First-principles data

When ScFe10Si2 [Immm] is calculated with DFT-r2SCAN, the mass density is 6.74 g/cm³, the formation energy with respect to competing phases is 32 meV per atom, the cohesive energy of the solid is 4.81 eV per atom and the electronic density of states at the Fermi level N(E_F) is 0.54 per eV per atom.
We ran DFT-r2SCAN on tetragonal niobium boride Nb₃B₂(301) surface [P4/mbm] and found that its electron work function is 3.96 eV. Experimentally, Nb3B2 (P4/mbm) has a work function of 3.37 eV (298 K).
We ran DFT-r2SCAN on AgAuS [P21/m] and found that its cell volume per atom is 22.8 Å^3/atom.
We ran DFT-r2SCAN on monoclinic intermetallic Re₂Fe₃Al₄ [C2/m] and found that its cell volume per atom is 13.4 Å^3/atom.
We ran DFT-HSE06 on tetragonal barium gadolinium oxide Ba₂Gd₂O₅ [P4mm] and found that its calculated electronic band gap is 3.90 eV.
We ran r2SCAN+rVV10 on tetragonal intermetallic HoAgBi₂ [P4/nmm] and found that its B_0 is 69 GPa.
We ran an optimally tuned hybrid (PBE-based) on tetragonal Cu₂InBSe₄ [I-4] and found that its tuned short-range Hartree–Fock exchange fraction is 25.3 % and its spread of the WF selected for tuning is 5.06 Å².
We ran DFT-PBEsol on wurtzite-stannite Ag₂HgSnSe₄ and found that its cell volume per atom is 27.3 Å^3/atom. Measurements on it find a volume of 27.13 Å³/atom (diffraction).
When Sr16V7WO32 [P-1] is calculated with r2SCAN+U, the B_0 is 138 GPa.
We ran r2SCAN+rVV10 on monoclinic nickel gold silicide Ni₄Au₂Si₇ [C2/m] and found that its Wulff shape elongation is 1.06, its Wulff shape flatness is 1.021, its largest {hkl} Wulff area fraction is 11 %, its weighted surface energy of the Wulff shape is 1.75 J m-2, its nanoparticle formation energy (size 5 nm) is -0.153 eV per atom and its ECS sphericity is 0.95.
We ran the study of doping limits (r2SCAN, against HSE06's band edges) on Ca2Ge [Fm-3m] and found that its n-type dopability limit below the conduction-band minimum (CBM) is -1.03 eV and its p-type doping limit relative to the valence band maximum is 0.30 eV.
We ran DFT-r2SCAN on the (111) surface of Ca8Ta11AsO38 [P2] and found that its E_surf is 1.03 J m-2.
When triclinic gallium hafnium selenide Ga₁₅HfSe₄₀ [P1] is calculated with r2SCAN+rVV10, the shear modulus μ is 13 GPa and the Young's modulus is 33 GPa.
We ran r2SCAN+rVV10 on rhombohedral BaCa₂(AsO₄)₂ [R-3] and found that its cell volume per atom is 13.3 Å^3/atom.
We ran DFT-r2SCAN on the (001) surface of Ba2TaO4 [I4/mmm] and found that its E_surf is 0.39 J m-2.
We ran DFT-r2SCAN on triclinic strontium zirconium nitride Sr₄ZrN₄ [P-1] (gap: G0W0, wavelength: 589, thickness: 500) and found that its calculated Kane energy at the minimum direct band gap is 0.03 eV.
When tetragonal intermetallic Pt₃Cu₂ [I4/mmm] (nonmagnetic calculation) is calculated with DFT-r2SCAN, the formation enthalpy is -0.13 eV per atom.
We ran r2SCAN+rVV10 on tetragonal intermetallic SrAg₂Sn₂ [I4/mmm] and found that its formation enthalpy is -0.39 eV per atom.
We ran r2SCAN0 on orthorhombic calcium magnesium tin oxide Ca₇Mg₂₄SnO₃₂ [Fmmm] and found that its mass density is 3.73 g/cm³ and its formation energy with respect to competing phases is 156 meV per atom.
We ran r2SCAN+rVV10 on orthorhombic intermetallic Ta₆Mo₅Os [Immm] and found that its mass density is 14.84 g/cm³, its formation energy with respect to competing phases is -4 meV per atom, its cohesive energy of the solid is 7.68 eV per atom and its electronic density of states at the Fermi level N(E_F) is 0.50 per eV per atom.
When dehydroxylated pyrophyllite (Al₂Si₄O₁₁) is calculated with r2SCAN+D4, the mass density is 2.61 g/cm³ and the formation energy with respect to competing phases is 52 meV per atom.
When the neutral point defect V_S in pyrargyrite (silver orthothioantimonite) (S-rich conditions) is calculated with DFT-r2SCAN, the formation energy is 1.55 eV.
When tetragonal intermetallic MoAl [P4/nmm] is calculated with DFT-r2SCAN, the shear modulus μ is 111 GPa and the Young's modulus is 276 GPa.
We ran DFT-HSE06 on orthorhombic Na₂SiN₂ [Ibam] and found that its calculated direct gap E_g^dir is 3.94 eV.